* tetragonal Eu2Zn7Al (space group P-4m2), +2% uniaxial strain parallel to [110]: r²SCAN (remark: doubtful) DOS within ~0.2 eV of E_F 0.960 states/eV per atom, energy difference ΔE with respect to the unstrained lattice 1.260 meV atom⁻¹
* orthorhombic MgVO3 (space group Cmcm), under biaxial strain of +2.4% in the (100) plane: PBEsol net spin moment 0.20 μB per atom
* tetragonal Rh2CoSn (space group I4/mmm): PBEsol atomic orbital magnetic moment (most magnetic element) 0.121 μB
* hexagonal zinc telluride (space group P63mc), +3% (11-20) biaxial strain, out-of-plane dimension fixed: r²SCAN average electron effective mass 0.10 m_0 [observed: unstrained ZnTe (F-43m): electron mass = 0.13 m_e]
* monoclinic ordered Si0.5Ge2.5N4 (space group Pm), under +5.4% shear between [001] and [010]: mBJ average electron effective mass 0.33 m_0
* A15 V3Co, +2% uniaxial strain parallel to [110]: HSE03 volume 12.2 Å^3/atom
* orthorhombic ordered Hf0.75Ti0.25TaSi (space group Amm2), -3% uniaxial strain parallel to [010]: PBEsol DOS within ~0.4 eV of E_F 0.488 states/eV per atom, energy difference ΔE with respect to the unstrained lattice 18.41 meV atom⁻¹, uniaxial stress σ (positive in tension) -11.76 GPa
* Sc3FeO6 (space group Cmc21), spins ferromagnetic: r²SCAN largest atomic spin magnetic moment 3.935 μB
* monoclinic Y4Pb3Si5 (space group C2): r²SCAN+SOC (remark: doubtful: it includes the strain energy of another functional's geometry) E_f -0.35 eV/atom
* wurtz-stannite Cu2FeSiS4, UUDD spin arrangement: HSE06 largest atomic spin magnetic moment 3.444 μB [observed: Cu2FeSiS4 (Pmn21): ordered moment = 2.9 μB (for Fe, 2 K, neutron powder diffraction)]
* rhombohedral BaBiO3 (space group R-3), -2% uniaxial strain along [0001]: r²SCAN energy difference ΔE with respect to the unstrained lattice 2.989 meV atom⁻¹, uniaxial stress σ (positive in tension) -2.705 GPa
* trigonal SrTiV2O8 (space group P-3m1), initial space group P-3: LDA+U (remark: doubtful: it includes the strain energy of another functional's geometry) total-energy difference E − E_P-3m1 0.02 meV atom⁻¹
* Bi3SbSe2Te4 (space group Pm), +2% biaxial strain in the (010) plane, other dimensions held: HSE06+D3 calculated energy band gap 0.71 eV
* tetragonal Ba2MgS2Br2 (space group I4/mmm), under biaxial strain of +1.2% in the (001) plane: r²SCANh calculated energy band gap 3.66 eV
* monoclinic Zr3MoSe2Te6 (space group P2/m): rev-vdW-DF2 E_f -0.77 eV/atom
* PdTaF6 (space group Fm-3m), at 6 GPa: r²SCAN cell parameter a 8.273 angstrom, calculated density 4.708 g/cc, average nearest-neighbor distance 1.936 angstrom, min. F–1NN distance 1.892 angstrom, distance from fluorine to the furthest atom in its first coordination sphere 1.892 angstrom, change in cell volume -10.41 %
* tetragonal CoAg2AuIn2 (space group P-4m2): MACE-MPA-0 (machine-learned potential) C11 88.86 GPa, C12 66.48 GPa, C13 58.93 GPa, C33 146.8 GPa, C44 -18.47 GPa
* monoclinic PdTeO3 (space group P21/m), +2% (001) biaxial strain, out-of-plane dimension fixed: r²SCAN+rVV10 median optical excitation energy 5.358 eV, energy difference ΔE with respect to the unstrained lattice 2.530 meV atom⁻¹, half-trace of the in-plane stress tensor (compression negative) 1.601 GPa
* hexagonal VCrPt6 (space group P-6m2): PBEsol VRH shear modulus G 86.30 GPa, E_VRH 233.7 GPa, C11 410.7 GPa, C12 186.8 GPa, C13 204.9 GPa, C33 390.6 GPa
* tetragonal Ba2HfO4 (space group I4/mmm), +1% (110) biaxial strain, out-of-plane dimension fixed: PBEsol (remark: without LO-TO splitting) highest optical phonon frequency at Γ 530 1/cm
* Sn4Ge7C5 (space group Pm): r²SCAN volume 18.6 Å^3/atom
* monoclinic BaHfSb2O8 (space group C2/m), under biaxial strain of +0.75% in the (001) plane: r²SCAN volume 17.2 Å^3/atom
* cubic CoCuBi (space group F-43m): r²SCAN volume 19.8 Å^3/atom
* monoclinic Au2ZnSiS4 (space group Pc): PBEsol volume 21.4 Å^3/atom